Q: What does OFR2 give for hafnium niobium nitride (Hf2Nb3N4) (P-3m1, trigonal)?
A: The atomic volume is 12.0 Å3/atom.

Q: What does r²SCAN-L give for LiSi2P3 (Imm2, orthorhombic)?
A: The atomic volume is 18.8 Å3/atom.

Q: What does PET-MAD-S 1.6 (machine-learned potential) give for Hf2Ir intermetallic (I4/mcm, tetragonal)?
A: The atomic volume is 19.6 Å3/atom.

Task: estimate the HSE06 result for Hg5SSe4 (I4/mmm, tetragonal).
Answer: atomic volume 23.1 Å3/atom

Task: estimate the r2SCAN result for potassium lithium palladium fluoride (KLiPdF6) (P312, trigonal).
Answer: atomic volume 15.1 Å3/atom

Task: estimate the PBEsol result for titanium tin oxide (TiSnO4) (Cmmm, orthorhombic).
Answer: atomic volume 11.3 Å3/atom

Q: What does PET-MAD-S 1.6 (machine-learned potential) give for barium gold silicide (BaAu3Si) (Pm-3m, cubic)?
A: The atomic volume is 24.3 Å3/atom.

Task: estimate the r2SCAN result for calcium palladium gallium germanide (CaPdGaGe) (R3m, rhombohedral).
Answer: atomic volume 20.9 Å3/atom

Q: What does r²SCAN+rVV10 give for Sn2SSeTe2 (P3m1) (-2% biaxial strain in the (0001) plane)?
A: The atomic volume is 27.6 Å3/atom.

Task: estimate the PBEsol result for Nb3MoCN2 (Imm2).
Answer: atomic volume 11.6 Å3/atom

Q: What does r2SCAN give for ScPd2Cu intermetallic (I4/mmm, tetragonal)?
A: The atomic volume is 15.2 Å3/atom.

Q: What does r2SCAN give for defect chalcopyrite CdIn2Te4 (I-4, tetragonal) (pressure: 1 GPa)?
A: The atomic volume is 35.1 Å3/atom.
Experiment gives CdIn2Te4 (I-4) at ambient pressure a volume of 34.10 Å³/atom (diffraction).